First-principles data

We ran HSE06 on sodium indate [P6₃/mmc] and found that its calculated smallest direct gap is 3.501 eV. In experiments on NaInO2 (R-3m), the optical gap is 3.85 eV (from a Tauc plot, at an unstated temperature, by diffuse reflectance, on a powder).
We ran mBJ on ilmenite cadmium metastannate [R-3] and found that its calculated smallest direct gap is 3.284 eV. When it is measured, the band gap is 3.07 eV (ilmenite).
When AgCuMgSiTe₄ [I-4] (at the lattice parameters of AgCuCdSiTe₄) is calculated with HSE06, the calculated smallest direct gap is 1.485 eV.
We ran HSE06 on AgHg₂GaTe₄ [I-42m] and found that its calculated smallest direct gap is 0.556 eV.
When Ba₂Sr₂As₂O [I4/mmm] is calculated with HSE06, the calculated smallest direct gap is 1.190 eV.
We ran HSE06 on Cs2GeF2Cl4 [I4/mmm] (+3% biaxial strain in the (001) plane) and found that its calculated smallest direct gap is 4.741 eV.
When PbZn₃S₄ [P-43m] (at the lattice parameters of HgZn₃S₄) is calculated with GLLB-SC, the calculated smallest direct gap is 2.581 eV.
We ran r2SCAN+rVV10 on MgCd₂ZnSO₃ [Pm] (+1.6% uniaxial strain parallel to [010]) and found that its calculated smallest direct gap is 0.994 eV.
We ran B3PW91 on BeCdSe₂ [P-4m2] (under biaxial strain of -0.5% in the (001) plane) and found that its calculated smallest direct gap is 2.815 eV.
When cubic calcium metagermanate perovskite is calculated with r2SCAN50, the calculated smallest direct gap is 8.245 eV.
When Na₂SrPbCl₆ [R3] is calculated with r2SCAN+SOC, the calculated smallest direct gap is 4.063 eV.
When CuAu-ordered copper aluminum selenide [P-4m2] (+1.6% uniaxial strain parallel to [110]) is calculated with GW (G0W0 from HSE06), the calculated smallest direct gap is 2.310 eV. Measurements on unstrained CuAlSe2 (I-42d) find a band gap of 2.72 eV (298 K, direct).
When ordered Mg₀.₇₅Zn₀.₂₅O [C2/m] (under an applied pressure of 6 GPa) is calculated with LAK, the calculated smallest direct gap is 5.067 eV.
We ran HSEsol on Zn2SnO4 [I-42m] and found that its calculated smallest direct gap is 2.606 eV.
When Cd₂MgS₂Te [I-4m2] is calculated with HSE06, the calculated smallest direct gap is 1.834 eV.
We ran HSE06 on platinous sulfide [P4₂/m] (-4.5% uniaxial strain parallel to [110]) and found that its calculated smallest direct gap is 1.185 eV. Measurements on unstrained PtS (P42/mmc) find an optical gap of 0.8 eV (300 K, direct).